Computed values

1. Pt6Ge2Si [#174]: MACE-MPA-0 (machine-learned potential) (remark: without LO-TO splitting) highest zone-center phonon 328 cm-1
2. ordered TiSi0.75Ge0.25 [#47]: DFT (LDA) density of states within about 0.4 eV of the Fermi level 0.649 states/eV per atom
3. Co2LaCaO6 [#225]: DFT-PBE magnetic moment 0.4 μB/atom
4. Ag3Fe3Sb2 [#99]: MACE-MPA-0 (machine-learned potential) bulk modulus 79 GPa
5. AlIn2Sc2N5 [#12], +0.75% strain applied along the [010] axis: CHGNet 0.3.0 (machine-learned potential) energy relative to the unstrained cell 0.369 meV/atom, uniaxial stress, positive in tension 1.270 GPa
6. Mn2Ni2MgO8 [#64]: PBE+U largest spin moment on one atom 1.860 μB
7. HfGeO4 (hafnium germanate) [#65], (001) in-plane biaxial strain of +3%: DFT-PBE volume 12 Å³/atom [experimental value: unstrained HfGeO4 (I41/a): volume = 10.34 Å³/atom (diffraction)]
8. TiLi4CO6 [#5]: DFT-PBEsol volume 10 Å³/atom
9. ZrWS4 [#187]: PBE+D3(BJ) (remark: doubtful) density of states within about 0.2 eV of the Fermi level 0.193 states/eV per atom
10. RuCo [#156]: MACE-MPA-0 (machine-learned potential) formation energy 0.2 eV/atom
11. rock salt germanium telluride: DFT-r2SCAN formation energy 0.0 eV/atom [experimental value: GeTe (R3m): formation enthalpy = -7.8 kcal/mol (298 K)]
12. NbSiO4 [#65]: SevenNet-l3i5 (machine-learned potential) shear modulus (Hill average) 124.7 GPa, Young's modulus (Hill average) 323.1 GPa
13. In3GaSe3S [P3m1], -2.4% biaxial strain in the (0001) plane: DFT-HSE06 calculated smallest direct gap 1.722 eV
14. FeB3N4 [#187]: PBE+D3(BJ) (remark: doubtful) formation energy -0.3 eV/atom
15. Ga3AsBi2 [Imm2]: LAK density of states within about 0.2 eV of the Fermi level 0.020 states/eV per atom
16. InC [#225]: DFT (LDA) volume 13 Å³/atom
17. AgGaSn [I4mm], +2% biaxial strain in the (001) plane: DFT-PBEsol strain normal to the (001) plane -3.035 %
18. ZrMoSe4, sheet, +2% uniaxial strain in its plane, at right angles to a shortest lattice vector: DFT-PBE density of states within about 0.2 eV of the Fermi level 0.525 states/eV per atom
19. Pt (platinum): DFT-PBEsol (remark: doubtful) elastic constant C11 358.2 GPa, elastic constant C12 253.5 GPa, Poisson's ratio (Hill average) 0.393, longitudinal speed of sound in a polycrystal 4.185 km/s [experimental value: C11 = 346.7 GPa (single crystal, 300 K), C12 = 250.7 GPa (fcc, 298 K), Poisson's ratio = 0.39 (fcc, 293 K), longitudinal speed of sound = 3.96 km/s (298 K)]
20. Mg2GeTiO6 [Cc]: SevenNet-l3i5+D3(BJ) (machine-learned potential) shear modulus (Hill average) 42.14 GPa, Young's modulus (Hill average) 111.1 GPa, Poisson's ratio (Hill average) 0.318, longitudinal speed of sound in a polycrystal 6.617 km/s, transverse speed of sound in a polycrystal 3.417 km/s, elastic Debye temperature 494.8 K
21. AlBiO3 [#25]: DFT-PBE volume 13 Å³/atom
22. ordered Si0.625Ge0.375 [#215], (111) in-plane biaxial strain of +1.2%: PBE0@PBE calculated smallest direct gap 1.587 eV
23. MoSSe, nanosheet, -1.5% in-plane biaxial strain: SCAN electron affinity 4.0 eV
24. FeNiPBr, nanosheet: DFT-PBEsol density of states within about 0.2 eV of the Fermi level 0.630 states/eV per atom